formula, space group, case, functional, remark, calculated minimum direct band gap [eV], measured
MoS2, -, "sheet, +1.6% biaxial strain in its plane", DFT-PBE, -, 1.625, -
Ca3PH3, Pm-3m, -, DFT-PBEsol, -, 2.705, -
Mg2CdZnSe4, Pm, -1% uniaxial strain along [100], PBE0@PBE, -, 3.169, -
Mg2GaVP4, I-4, +1% biaxial strain in the (100) plane, hybrid DFT (HSE06), -, 1.235, -
SrZrO2Se, P4/mmm, on the lattice of SrZrO2S, r2SCAN+D3(BJ), -, 2.517, -
Li2CuSb, F-43m, -, PBEsol0, -, 2.138, -
delafossite AuAlO2, R-3m, -, hybrid DFT (HSE06), -, 2.807, -
wurtzite GaP, -, +0.75% biaxial strain in the (0001) plane, GW (G0W0@PBE), -, 1.993, "GaP (P63mc): band gap = 2.19 eV (nanostructure, film, 10 K, photoluminescence excitation)"
WMo3O12, Pm, -, HSE03, -, 3.356, -
rutile TiO2, P42/mnm, -, GW (G0W0@PBEsol), -, 3.348, smallest direct gap = 3.2 eV (rutile)
3R-MoSSe, R3m, -, HSE06@PBE, -, 2.221, -
1T-HfSe2, P-3m1, -, hybrid DFT (HSE06), -, 2.164, "smallest direct gap = 2.02 eV (1T, reflectivity)"
WMoSe4, P-6m2, +1.6% biaxial strain in the (0001) plane, DFT-PBEsol, -, 1.180, "unstrained WMoSe4 (alloy, P63/mmc): smallest direct gap = 1.6 eV (80 K, reflectance)"
anatase-type ZrO2, -, -2% biaxial strain in the (110) plane, hybrid DFT (HSE06), -, 5.680, "unstrained ZrO2 (monoclinic, P21/c): smallest direct gap = 5.3 eV (electron energy loss spectroscopy)"
CsAg3O2, P-3m1, -, HSE06@PBE, -, 2.653, -
Li2TaSbO6, R-3, -, PW91, -, 3.478, -
PbFCl-type BaFCl, -, -, DFT (r2SCAN), -, 6.002, -
ScIn3N4, Pm-3m, "-4.5% biaxial strain in the (001) plane, other dimensions held", SCAN, -, 2.029, -
B6P, R-3m, "+1% uniaxial strain along [0001], other dimensions held", DFT-PBE, -, 2.529, -
Ga3PAs2, P3m1, +1.5% biaxial strain in the (0001) plane, HSE06@PBE, "doubtful: the k-mesh, or the interpolation on it, may be too coarse", 1.030, -
SnGeSe4, -, two-dimensional crystal, MS2, -, 0.638, -
MgCdZn2Te4, Pm, -0.75% biaxial strain in the (001) plane, DFT-PBE, -, 1.142, -
hexagonal La2O3, P-3m1, -1% uniaxial strain along [0001], r2SCAN+D3(BJ), -, 4.363, "La2O3 (C-form, Ia-3): optical gap = 5.6 eV (film, onset of strong absorption, UV absorption edge)"
Ge2SbInTe5, P3m1, -, DFT (LDA), -, 0.561, -
chalcopyrite LiInTe2, -, +1.5% biaxial strain in the (001) plane, hybrid DFT (HSE06), -, 2.100, "unstrained LiInTe2 (chalcopyrite, I-42d): band gap = 1.46 eV"
Mo2Se3Te, P3m1, -0.8% biaxial strain in the (0001) plane, HSE06@PBE, -, 1.717, "Mo2Se3Te (alloy, P63/mmc): optical gap = 1.42 eV (1 layer, photoluminescence peak)"
HfSi2O6, C2, -, DFT-PBEsol, -, 5.222, -
Sb2O3, Fd-3m, -, DFT (LDA), -, 3.208, "Sb2O3 (orthorhombic, Pccn): optical gap = 3.3 eV"
Rb2GeSe3, C2/m, -, PBE0@PBE, -, 3.221, -
RbTlBr4, P21/c, -, HSE06@PBE, -, 2.012, -
MgLu2S4, I-42d, -, HSE06@PBE, -, 3.435, -
BC2N, Pmm2, -1.5% biaxial strain in the (100) plane, DFT (LDA), -, 1.901, -